First-principles data

[DFT (r2SCAN)] intermetallic BaCaCd₂Ag₂ (P3̄m1): room-temperature resistivity = 24.2 μΩ·cm
[DFT (r2SCAN)] intermetallic Mg₃AuAg₂ (P4/mmm): ρλ along the c-axis = 10.92 10⁻¹⁶ Ω m²
[SCAN] half-Heusler TaRhSn: atomic volume = 19.1 Å3/atom
[DFT (r2SCAN)] Mo4Pd (Fmmm): DOS within ~0.2 eV of EF = 0.651 states/eV per atom
[GW (G₀W₀@r²SCAN)] gallium aluminum nitride (Ga₂Al₃N₅) (R3m), -1.2% (0001) biaxial strain: calculated VBM–CBM gap = 4.33 eV; vs experiment: Al0.6Ga0.4N (alloy, wurtzite, P63mc): band gap = 4.72 eV (film, 295 K, optical transmission)
[rSCAN] titanium phosphide (TiP₄) (C2/m): DOS within ~0.2 eV of EF = 0.481 states/eV per atom
[DFT (r2SCAN)] MgZnHg₄Se₄Te₂ (Cm): max. Γ phonon freq. (computed cell) = 261.6 1/cm, ΔE_mix vs. P31m MgZn₅Se₄Te₂ and P31m MgHg₅Se₄Te₂ = -2.313 meV atom⁻¹
[DFT (LDA)] La6Sb3Se2S (C2/m) (remark: doubtful: it includes the strain energy of another functional's geometry): E_f = -1.63 eV/atom
[DFT (r2SCAN)] InGa₅P₃Sb₃ (P3m1), pressurized to 3 GPa (remark: without LO-TO splitting): highest-frequency Γ mode without LO–TO splitting = 374 1/cm
[AM05] BaSrLuAsO₆ (F4̄3m): hole conductivity effective mass (directional harmonic mean) = 1.463 mₑ
[hybrid DFT (HSE06)] lanthanum gold silicide (La₂AuSi) (Amm2): atomic volume = 27.3 Å3/atom
[MACE-MPA-0 (machine-learned potential)] InAl₃P₂As₂ (Cm): atomic volume = 23.3 Å3/atom